Simulation summary

## titanium ditelluride (P63mc), neutral vacant tellurium site (site 2 of 2), 24-site supercell, μ_Te at the Te-rich limit
DFT (LDA) results
remark: doubtful: it includes the strain energy of another functional's geometry
defect formation energy: 2.58 eV

## Ta2WMoP4 (P-6m2), neutral Ta vacancy, 32-atom cell, from the pure elements
DFT-HSE06 results
remark: doubtful: it includes the strain energy of another functional's geometry
defect formation energy: 3.34 eV

## PdTe5 (P2/m), (100) surface, 5.1 Å film
PET-OMat-S (machine-learned potential) results
surface energy: 0.23 J/m2

## (100)-oriented Ag2La2O5 surface (C2/m), 18.4 Å thick film
DFT-r2SCAN results
surface energy: 0.67 J/m2

## Hf2FeIr2CoGa2 (P-4m2), neutral Co vacancy, 32-atom cell, from the pure elements
DFT-r2SCAN results
remark: doubtful: the run may have ended in a false, metastable or unconverged electronic or spin state
defect formation energy: 0.57 eV

## FeNi3B2 (Fmm2)
PET-OMat-S (machine-learned potential) results
elastic Debye temperature: 564.6 K

## ordered CuI0.25Cl0.75 (P-43m)
DFT-r2SCAN results
mean electron mass: 0.26 m_e

## Pt5Al (Cmmm)
MEAM (force field) results
bulk modulus: 280 GPa

## SiP (R3m)
PBEsol+D3(BJ) results
remark: doubtful: it relaxed to a cell whose proportions differ from the given one's by over 8%
volume: 18.6 Å³/atom
lab value: SiP (Cmc21): volume 20.64 Å³/atom (293 K, diffraction)

## NaAlH4 (I41/a), neutral H vacancy, 60-atom cell, from the pure elements
DFT (LDA) results
remark: doubtful: it includes the strain energy of another functional's geometry
defect formation energy: 1.57 eV

## ZrFeCo4 (F-43m)
vdW-DF-cx results
density of states within about 0.4 eV of the Fermi level: 1.287 states/eV per atom
spin polarisation near the Fermi level: -64.65 %
largest spin moment on one atom: 2.777 μB

## ZrTaCoNi3 (R3m)
DFT (LDA) results
remark: doubtful: the average over energy may be far from the value at the Fermi level itself, and can even change the other way
density of states within about 0.4 eV of the Fermi level: 1.143 states/eV per atom

## NaMnSi2O6 (C2/c)
DFT-r2SCAN results
shortest distance between two atoms: 1.605 Å

## (10-10)-oriented Ga2ZnAg4Ca surface (R-3m), 6.4 Å thick film
DFT-r2SCAN results
remark: doubtful: it includes the strain energy of another functional's geometry
surface energy: 0.83 J/m2

## Ti6N2O (P-31m), neutral titanium interstitial, 27 atoms/cell
DFT-r2SCAN results
largest shift of a host atom: 1.994 Å

## (001)-oriented PtCoSi2 surface (P21), 4.7 Å thick film
DFT-PBEsol results
calculated band gap: 0.00 eV

## (11-20)-oriented NiPd2Co surface (R3m), 6.6 Å thick film
DFT-PBEsol results
net moment: 0.83 μB/atom

## (11-20)-oriented AgCsTeCl6 surface (P312), 6.9 Å thick film
DFT-PBEsol results
electron affinity: 4.36 eV

## ordered In0.25Ga0.75S (R3m), neutral indium-on-sulfur antisite (site 2 of 4), vs. pure elements, 32 atoms/cell
HSE06+D3(BJ) results
remark: doubtful: it includes the strain energy of another functional's geometry
defect formation energy: 3.36 eV

## (10-10)-oriented Al3NiY3Ge2 surface (P-62m), 17.9 Å thick film
optB86b-vdW results
density of states within about 0.2 eV of the Fermi level: 0.461 states/eV per atom

## VMnCsCl6 (P312)
GAM results
density of states within about 0.4 eV of the Fermi level: 0.458 states/eV per atom
spin polarisation near the Fermi level: 100 %
largest spin moment on one atom: 4.531 μB

## (110)-oriented TaCoBaO5 surface (C2/c), 10.6 Å thick film
vdW-DF-C09 results
ionization energy: 3.81 eV

## MgIn2Ru3Co6C3 (C2/m)
PET-OMat-S (machine-learned potential) results
bulk modulus: 200 GPa

## InGa4As4Sb (Imm2), (010) surface, 8.3 Å film
DFT-HSE06 results
calculated band gap: 1.32 eV

## UPS (P4/nmm)
DFT-r2SCAN results
remark: doubtful: it includes the strain energy of another functional's geometry
energy of formation: -1.40 eV/atom

## (010)-oriented AlZn3Ca2 surface (Cm), 6.7 Å thick film
SOGGA results
remark: doubtful: it includes the strain energy of another functional's geometry
surface energy: 1.10 J/m2

## (100)-oriented RuSrPF surface (P4/nmm), 10.0 Å thick film
DFT-HSE06 results
remark: doubtful: it includes the strain energy of another functional's geometry
surface energy: 1.27 J/m2

## Ni5Fe3Ir6 (Amm2)
PET-OMat-S (machine-learned potential) results
volume: 12.7 Å³/atom

## (110)-oriented La2OSe2 surface (Cmc21), 16.1 Å thick film
PBEsol+D3(BJ) results
remark: doubtful: it includes the strain energy of another functional's geometry
surface energy: 1.38 J/m2

## (010)-oriented NiPt6Co2 surface (Fmmm), 5.6 Å thick film
PBEsol+DMFT results
calculated band gap: 0.00 eV

## SnHfS2Te2 (P2/m)
LDA+SOC results
density of states within about 0.2 eV of the Fermi level: 0.232 states/eV per atom

## (11-20)-oriented HgNa2K2As2 surface (R-3m), 10.6 Å thick film
DFT-r2SCAN results
ionization energy: 3.25 eV